First-principles data

Ti3Nb3Rh4Cu4Al2 [Fmm2]; mBEEF (remark: doubtful: it includes the strain energy of another functional's geometry); ΔH_mix relative to Ti₃Rh₂Cu₂Al (Pmm2) and Nb₃Rh₂Cu₂Al (Pmm2) -1.973 meV/atom
Al₈Mo₃ [C2/m, monoclinic]; DFT (r2SCAN); formation enthalpy -0.4 eV per atom
AlFe₂Pt₃ [Cmmm, orthorhombic], (010) facet, slab thickness = 5.8 Å; PBEsol+DMFT; maximum PM-phase persistent d-shell moment 2.890 μB; largest instantaneous d-shell magnetic moment 3.011 μB
Ir₃V [P6₃/mmc, hexagonal], (0001) facet, slab thickness = 6.5 Å; MACE-MPA-0 (machine-learned potential); γ_surf 2.5 J/m^2
Pb3Cd3S4Se2 [Cm], Al substituting for Cd (next to 4 S), 1 in 9; PET-OMat-S (machine-learned potential); substitution energy E_sub -0.9 eV
ordered InP₀.₂As₀.₈ [I4/mmm, tetragonal], (100) facet, slab thickness = 7.9 Å; r2SCAN+SOC (remark: doubtful: it includes the strain energy of another functional's geometry); γ_surf 0.6 J/m^2
AgCNO [P2₁/m, monoclinic], Cl substituting for O, on 1 of 8 sublattice sites; r2SCAN+D3(BJ); total magnetization of the cell 1 μB; maximum site-projected spin moment 0.188 μB
B₂Ta₃ [P4/mbm, tetragonal], Ga substituting for B, Ga doping level: 25%; SCAN (remark: doubtful: the average over energy may be far from the value at the Fermi level itself, and can even change the other way); density of electronic states g(E) within roughly 0.4 eV on either side of the Fermi level 0.313 states/eV per atom
Au₂NSr₄ [I4/mmm, tetragonal]; DFT (r2SCAN); V/N 29 A^3/atom
Se₈Sn₂TaZr [P2/m, monoclinic], free-standing 2D crystal, 1L; DFT (r2SCAN) (remark: doubtful: it includes the strain energy of another functional's geometry); formation enthalpy -0.8 eV per atom
GeMg₃P₄Rb₂ [C222, orthorhombic], Si substituting for P, on 1 of 16 sublattice sites; hybrid DFT (HSE06); substitution energy E_sub 2.5 eV
ordered Ge₀.₀₆₂₅Si₀.₉₃₇₅ [Amm2, orthorhombic], neutral Si vacancy (site 3 of 11), Si-rich environment, 32 atoms per supercell; DFT-PBEsol; formation energy E_f 3.3 eV
KO₄Rb₂Tc [I4̄, tetragonal], (100) facet, slab thickness = 9.5 Å; DFT (r2SCAN); valence band maximum below the vacuum level 2.9 eV
Ni₅O₈ [C2/m, monoclinic], neutral Ni vacancy (site 3 of 3), simulation box of 26 atoms; r2SCAN+rVV10 (remark: not the ground state); total magnetization of the cell 4 μB; maximum site-projected spin moment 1.459 μB
AuBaMg₂Si [I4mm, tetragonal], (100) facet, slab thickness = 9.1 Å; hybrid DFT (HSE06); work function 3.1 eV
Hg2Zn2SeTe3 [P3m1], (11-20) surface, 8.7 Å film; WC; computed direct band gap 1.170 eV
Lu₂MgO₆Ti [P2₁/c, monoclinic], (010) facet, slab thickness = 5.5 Å; DFT-PBEsol; computed energy band gap 3.3 eV
Ga₂MnO₈W [Cmmm, orthorhombic], (100) facet, slab thickness = 9.5 Å; DFT (r2SCAN); mean distance to the closest neighbouring atom 1.872 Å; separation of the film's two opposite outermost atomic planes 8.995 Å; shortest interatomic distance d_min 1.793 Å
CaPdSi [P2₁/c, monoclinic], Pt substituting for Pd, on 1 of 8 sublattice sites; hybrid DFT (HSE06); density of electronic states g(E) within roughly 0.4 eV on either side of the Fermi level 0.282 states/eV per atom
B1 AsSc; SOGGA; V/N 20 A^3/atom [experiment: volume = 20.39 Å³/atom (diffraction)]
RuSiTa [Pnma, orthorhombic], (010) facet, slab thickness = 3.8 Å; DFT (r2SCAN); work function 4.7 eV
Nb2Mo2S3Se5 [Cm], sheet, 1 layer; r2SCAN+rVV10 (remark: doubtful); valence band maximum below the vacuum level 5.9 eV
IrRh₂Ta₃ [P4/mmm, tetragonal], (101) facet, slab thickness = 11.0 Å; DFT (r2SCAN); work function 4.3 eV
Al₃GaLa₃ [P1̄, triclinic], Ba substituting for La (14-fold site), on 1 of 12 sublattice sites; MACE-MPA-0 (machine-learned potential); substitution energy E_sub 1.1 eV